First-principles data

At the DFT-r2SCAN level, monoclinic Sc4TiN5 in C2/m shows an average volume per atom of 10.9 Å3/atom.
At the r2SCANh level, orthorhombic dirubidium tungstate in Pnma shows an average volume per atom of 20.7 Å3/atom. Experimentally, Rb2WO4 (C2/m) has a volume of 20.38 Å³/atom (diffraction).
According to DFT-r2SCAN, the (011) facet of orthorhombic Zr3SnC in Cmcm has a γ_surf of 1.72 J/m2.
According to r2SCAN+rVV10, the (001) facet of monoclinic InTe5 in Cm has a γ_surf of 0.33 J/m2.
According to phonons alone in r2SCAN, at 300 K, orthorhombic TiWB2 in Amm2 has an electronic mean free path ℓ at T = 300 K calculated with r²SCAN of 18.1 nm.
According to strained cells' levels (r2SCAN, without spin-orbit coupling), monoclinic AgCd2GaSe2S2 in Cm has a CBM deformation potential E_def of 3.8 eV.
According to DFT-r2SCAN, hexagonal BaPd4Ga6 in P-6m2 has a modulus of elasticity in shear of 36 GPa and an elastic modulus of 97 GPa.
According to DFT-r2SCAN, ZrTiW4 in F-43m has an average volume per atom of 17.9 Å3/atom.